| Crystal | Space group | Case | Functional | Remark | Result | experimental value |
|---|---|---|---|---|---|---|
| GaAlO3 | Pmn2_1 | +0.5% biaxial strain in the (001) plane | GGA-PBEsol | - | energy difference ΔE with respect to the unstrained lattice 0.025 meV/atom; mean biaxial stress (tension positive) 0.664 GPa | - |
| K2SnGeCl6 | Pm | +0.75% biaxial strain in the (100) plane | r²SCAN | - | calculated energy gap 3.40 eV | - |
| Pt3Ge5S3Se5 | - | 2D sheet | r²SCAN+rVV10 | - | work function φ 4.34 eV | - |
| NbMoN2 | P-3m1 | +3% biaxial strain in the (0001) plane | GGA-PBEsol | - | volume per atom 10.5 Å³/atom | - |
| ScAg2Al | Fm-3m | - | revTPSS | - | volume per atom 17.4 Å³/atom | volume 17.68 Å³/atom (diffraction) |
| cubic perovskite barium titanate | - | +1.5% biaxial strain in the (001) plane | r²SCAN | doubtful | harmonic average of the effective mass of holes over crystal directions 1.148 mₑ | - |
| ordered Ge0.5Si0.5O2 | P2_1/c | +2.4% biaxial strain in the (010) plane | GGA-PBE | - | volume per atom 9.1 Å³/atom | - |
| half-Heusler titanium cobalt antimonide | - | - | rev-vdW-DF2 | - | calculated minimum direct band gap 1.732 eV | - |
| Cs6CuAgO2 | P-6m2 | -0.5% biaxial strain in the (0001) plane | TPSS | - | calculated energy gap 1.60 eV | - |
| Mn6SnGeC2 | P4/mmm | - | PW91 | doubtful: the average over energy may be far from the value at the Fermi level itself, and can even change the other way | electronic DOS in a window of about ±0.2 eV centered on the Fermi energy 0.765 states/eV per atom; DOS spin polarization near E_F -39.09 % | - |
| HoFeTl | Pnma | - | GGA-PBE | - | volume per atom 21.6 Å³/atom | - |
| Hf5MoC4 | P-3m1 | - | MACE-MPA-0 (machine-learned potential) | - | volume per atom 14.7 Å³/atom | - |
| Cu2GaAlTe4 | I-4 | - | PET-OMat-S (machine-learned potential) | - | volume per atom 28.1 Å³/atom | - |
| Ba2TiVS6 | P-3m1 | +1.5% uniaxial strain along [11-20] | GGA-PBE | doubtful | electronic DOS in a window of about ±0.2 eV centered on the Fermi energy 0.310 states/eV per atom | - |
| Y3NiB7 | Cmcm | - | GGA-PBE | - | lattice constant a 3.426 Å; length of lattice vector b 15.75 Å; c 9.345 Å | - |
| BeZnS2 | R3m | +3% biaxial strain in the (0001) plane | r²SCAN | - | min. optical phonon freq. at Γ (imag. as negative) 116.1 cm⁻¹; direction-averaged optical dielectric constant 5.145; long-wavelength index of refraction (isotropic average) 2.268; birefringence (n_e − n_o) -0.015 | - |
| wurtzite aluminum nitride | P6_3mc | -1.6% biaxial strain in the (0001) plane | PW91 | - | calculated energy gap 4.69 eV | unstrained AlN (wurtzite, P63mc): band gap 6.2 eV (300 K, direct) |
| CoAgCu4 | Pm | - | SevenNet-l3i5 (machine-learned potential) | - | Hill shear modulus 41.12 GPa; aggregate Young's modulus Y (VRH) 112.5 GPa | - |
| zinc-blende hafnium carbide | F-43m | - | LDA | - | bulk modulus K 173 GPa | HfC (Fm-3m): bulk modulus 241 GPa (298 K) |
| SnGe2O6 | C2 | +2% biaxial strain in the (010) plane | MACE-MPA-0 (machine-learned potential) | - | volume per atom 16.2 Å³/atom | - |
| alpha-quartz silica | - | - | GGA-PBE | - | average electron effective mass 0.50 mₑ | SiO2 (amorphous): electron mass 0.5 m_e (film, tunnelling effective mass, thermally grown thin oxide, Fowler-Nordheim tunnelling) |
| ruthenium monosilicide | Pm-3m | on the lattice of CoSi | PW91 | - | calculated energy gap 0.00 eV | unstrained RuSi (P213): band gap 0.26 eV (electrical transport) |
| Ta2NbC3 | P-62m | at 4 GPa | GGA-PBEsol | - | volume per atom 11.7 Å³/atom | - |
| ScGaO3 | R-3 | - | GGA-PBE | - | calculated energy gap 4.26 eV | - |